DFT results

With DFT-HSE06, we obtain for Cu2Lu2Sr2Se3S3 (Cm, monoclinic) (+3% axial strain along [010] at fixed cross-section) a calculated direct gap Eg,dir of 2.389 eV.
With DFT-HSE06, we obtain for Al2MgSe4 (I-42m, tetragonal) a calculated direct gap Eg,dir of 3.166 eV.
With DFT-HSE06, we obtain for Hg3MgTe4 (Amm2, orthorhombic) (lattice parameters set to CdHg3Te4 values) a calculated direct gap Eg,dir of 0.492 eV.
With r²SCAN0+SOC, we obtain for AuIn2LuO6 (P-1, triclinic) a calculated direct gap Eg,dir of 4.593 eV.
With HSE12s, we obtain for InAl6N7 (R3m) (+0.5% uniaxial strain along [0001]) a calculated direct gap Eg,dir of 2.585 eV.
Calculations on GaAl3InCuSe8 (R3m, rhombohedral) with DFT-HSE06 yield a calculated direct gap Eg,dir of 1.004 eV.
With HSE06+D3, we obtain for 2H-CrS2 (P63/mmc) (+5.4% shear strain between [11-20] and [0001]) a calculated direct gap Eg,dir of 1.417 eV, a ΔE vs. the undeformed cell of 0.508 meV/atom and a shear stress component of 0.135 GPa.
With DFT-HSE06, we obtain for ceria (CeO2) a calculated direct gap Eg,dir of 3.758 eV. When it is measured, the smallest direct gap is 3.37 eV (fluorite, powder, diffuse reflectance).
With DFT-HSE06, we obtain for MgRbAsCl6 (P312, trigonal) a calculated direct gap Eg,dir of 4.557 eV.
With DFT-HSE06, we obtain for cesium dichloroiodide (P63/mmc, hexagonal) a calculated direct gap Eg,dir of 3.603 eV.
Calculations on B3 magnesium selenide ((111) biaxial strain, ε = +2.25%) with DD-r²SCANH yield a calculated direct gap Eg,dir of 4.164 eV. Experimentally, unstrained MgSe (zinc blende, F-43m) has a band gap of 4.05 eV (300 K).
Calculations on I3F (Cmc21) with sX-LDA yield a calculated direct gap Eg,dir of 1.973 eV and a mh* (harmonic average over directions) of 1.422 m0.
Calculations on HfSrF6 (Fm-3m, cubic) (lattice parameters set to CaHfF6 values) with PBEsol0+SOC yield a calculated direct gap Eg,dir of 10.43 eV.
With DFT-HSE06, we obtain for IrCuK2H6 (P-3m1, trigonal) a calculated direct gap Eg,dir of 3.241 eV.
With DFT-PBEsol, we obtain for Tl3La3Se2STe3 (Cm, monoclinic) a calculated direct gap Eg,dir of 1.475 eV.
Calculations on Zn4CdSe2Te3 (R3m, rhombohedral) (uniaxial strain ε = -1% along [1-100]) with DFT-HSE06 yield a calculated direct gap Eg,dir of 1.061 eV, a ΔE vs. the undeformed cell of 0.529 meV/atom and a uniaxial stress (+ tensile, − compressive) of -0.607 GPa.